- Sc4SiN3 [P63/mmc, hexagonal], (10-11) facet: r²SCAN+rVV10 surface formation energy 1.9 J m⁻²
- zircon-type hafnium orthosilicate: HSE calculated min. direct gap 7.68 eV
- α-tungsten monoboride: r²SCAN atomic volume 10 Å³/atom; vs measured: volume 10.27 Å³/atom (diffraction)
- ZnY3PO3F2 [R-3m, rhombohedral], hydrogen interstitial defect: the study of a defect (r²SCAN, against HSE06's band edges) defect formation energy at mid-gap under the most favorable growth conditions 0.59 eV
- chalcopyrite magnesium silicon phosphide, (110) facet: r²SCAN IP 5.6 eV
- Al3Li [I4/mmm, tetragonal]: r²SCAN crystallographic density Dx 2.27 g/cc, energy above the convex hull of competing phases 31 meV per atom, E_coh per atom 3.15 eV per atom, D(EF) 0.31 per eV per atom
- KSc21B24Sb6N6 [P-62m]: r²SCAN atomic volume 14 Å³/atom
- AlBa2NaO4 [Pnma, orthorhombic]: HSE net spin moment 0.0 Bohr magnetons per atom
- Na2Mg2NiAl22Ti2O41 [C2/m], interstitial He: r²SCAN binding energy of a single interstitial He atom -0.28 eV, relaxation volume Ω_rel of an interstitial helium atom -1.5 Å³, net cell magnetic moment change ΔM for one added He atom 0.00 μB
- rubidium perrhenate [Pbcn, orthorhombic], (010) facet: r²SCAN surface formation energy 0.1 J m⁻²
- MnP-type ZrTe [Pnma], (111) surface: r²SCAN surface formation energy 0.9 J m⁻²
- Sc8ThGe2S8 [C2], (10-1) surface: r²SCAN vacuum work function 3.3 eV
- Al6Hf2Na2C7 [P-3m1, trigonal]: r²SCAN formation energy from the elements -0.3 eV per atom
- Sn16PbCd7Mg8P32 [P-4, tetragonal]: HSEsol calculated bandgap 0.7 eV
- WTaN2 [C2/m, monoclinic]: r²SCAN atomic volume 12 Å³/atom
- Nb2CSe2 [P63mc, hexagonal]: r²SCAN+rVV10 atomic volume 17 Å³/atom
- Li12SiH16 [I-43m, cubic], face: (1 1 0): r²SCAN area fraction of {110} facets in the Wulff shape 0.0 %
- CaSrBN2F [Pnma, orthorhombic]: HSE calculated bandgap 4.0 eV
- GaSrLiN2 [P21/c, monoclinic]: DD-RSH-CAM with spin-orbit coupling calculated excess of the smallest direct bandgap over the fundamental bandgap at the DD-RSH-CAM level 0.00 eV
- GaFe [P4/mmm, tetragonal], (110) facet, slab: large: r²SCAN Ead of F using r²SCAN -0.53 eV
- Ni9Co12Te4 [Cmcm, orthorhombic]: r²SCAN atomic volume 14 Å³/atom
- PdNi3Cs2Te4 [C222, orthorhombic]: r²SCAN bulk modulus B 35 GPa
- Pt2Ho3 [R-3, rhombohedral], (0001) facet: r²SCAN surface formation energy 1.1 J m⁻²
- La3NbO7 [Pnma]: r²SCAN net spin moment 0.0 Bohr magnetons per atom